DFT results

orthorhombic ordered CsAuBr2.5Cl0.5 (space group Fmm2) was studied in PET-OMat-S (machine-learned potential) (remark: without LO-TO splitting), where its highest Γ-point phonon frequency equals 289 1/cm.

Within PET-OMAD-S (machine-learned potential), orthorhombic Hf2CSi (space group Pmc21) (remark: without LO-TO splitting) is found to have a highest Γ-point phonon frequency of 460 1/cm.

Within GGA-PBEsol, cubic HgTiPt2 (space group Fm-3m) (remark: without LO-TO splitting) is found to have a highest Γ-point phonon frequency of 162 1/cm.

rhombohedral Mg2TiSiO6 (space group R3) was studied in GGA-PBEsol (remark: without LO-TO splitting), where its highest Γ-point phonon frequency equals 718 1/cm.

Within PET-OMat-S (machine-learned potential), trigonal Pt2CdSe3 (space group P-3m1) (remark: without LO-TO splitting) is found to have a highest Γ-point phonon frequency of 224 1/cm.

Cs2TiCl6 (space group Fm-3m) (at 3 GPa) was studied in GGA-PBEsol (remark: without LO-TO splitting), where its highest Γ-point phonon frequency equals 338 1/cm.

Within GGA-PBE, cubic cesium silver indium chloride (pressurized to 1.5 GPa) (remark: without LO-TO splitting) is found to have a highest Γ-point phonon frequency of 276 1/cm. When Cs2AgInCl6 (Fm-3m) at ambient pressure is measured, the highest zone-centre phonon is 298 cm⁻¹ (powder, Raman spectroscopy).

Within DFT-LDA, GaInAsSb (space group P3m1) (remark: without LO-TO splitting) is found to have a highest Γ-point phonon frequency of 244 1/cm.

B2 PtAl was studied in GGA-PBEsol (remark: without LO-TO splitting), where its highest Γ-point phonon frequency equals 225 1/cm.

Within GGA-PBEsol, rhombohedral ScGaZnO4 (space group R3m) (using the InGaZnO4 cell parameters) (remark: without LO-TO splitting) is found to have a highest Γ-point phonon frequency of 613 1/cm.

Within revPBE+D3(BJ), trigonal ordered LiCl0.5Br0.5 (space group P3m1) ((0001)-plane biaxial strain: +1%) (remark: without LO-TO splitting) is found to have a highest Γ-point phonon frequency of 384 1/cm.

Within DFT-LDA, B2 ScRu (space group Pm-3m) ((111)-plane biaxial strain: +3%) (remark: without LO-TO splitting) is found to have a highest Γ-point phonon frequency of 232 1/cm.

rhombohedral Ti3NO3 (space group R-3m) was studied in MACE-MPA-0 (machine-learned potential) (remark: without LO-TO splitting), where its highest Γ-point phonon frequency equals 584 1/cm.

trigonal In2AlAs2Sb (space group P3m1) (pressurized to 4 GPa) was studied in SevenNet-0 (machine-learned potential) (remark: without LO-TO splitting), where its highest Γ-point phonon frequency equals 317 1/cm.

Within MACE-MPA-0 (machine-learned potential), monoclinic Cd5HgS3Se3 (space group Cm) (remark: without LO-TO splitting) is found to have a highest Γ-point phonon frequency of 258 1/cm.

cubic strontium stannate (SrSnO3) (space group Pm-3m) (using the SrTiO3 cell parameters) was studied in r²SCAN (remark: without LO-TO splitting), where its highest Γ-point phonon frequency equals 856 1/cm.

rhombohedral ordered Si0.5Ge0.5 (space group R-3m) ([11-20] axis strained by +3%, remaining dimensions unchanged) was studied in PET-MAD-S 1.6 (machine-learned potential) (remark: without LO-TO splitting), where its highest Γ-point phonon frequency equals 476 1/cm. Experiment gives Si0.5Ge0.5 (diamond-type random alloy, Fd-3m) a highest zone-centre phonon of 490 cm⁻¹ (film, 300 K, Raman scattering).

cubic lanthanum bismuthide (LaBi) (space group Fm-3m) was studied in PET-OMAD-S (machine-learned potential) (remark: without LO-TO splitting), where its highest Γ-point phonon frequency equals 94 1/cm.

Within GFN1-xTB (tight binding), SiSn (space group R-3m) (remark: without LO-TO splitting) is found to have a highest Γ-point phonon frequency of 482 1/cm.

rhombohedral Cd2AsI (space group R3m) was studied in DFT-LDA (remark: without LO-TO splitting), where its highest Γ-point phonon frequency equals 223 1/cm.

TaSi (space group Cmmm) was studied in MACE-MPA-0 (machine-learned potential) (remark: without LO-TO splitting), where its highest Γ-point phonon frequency equals 320 1/cm.

cubic rubidium cadmium fluoride ([001]–[110] shear strain: +2.25%) was studied in GGA-PBEsol (remark: without LO-TO splitting), where its highest Γ-point phonon frequency equals 420 1/cm.

zinc-blende Sn0.5Ge0.5 (pressurized to 1 GPa) was studied in MACE-MPA-0 (machine-learned potential) (remark: without LO-TO splitting), where its highest Γ-point phonon frequency equals 201 1/cm.

InGa3Al2N6 (space group Cm) was studied in PET-OMAD-S (machine-learned potential) (remark: without LO-TO splitting), where its highest Γ-point phonon frequency equals 749 1/cm.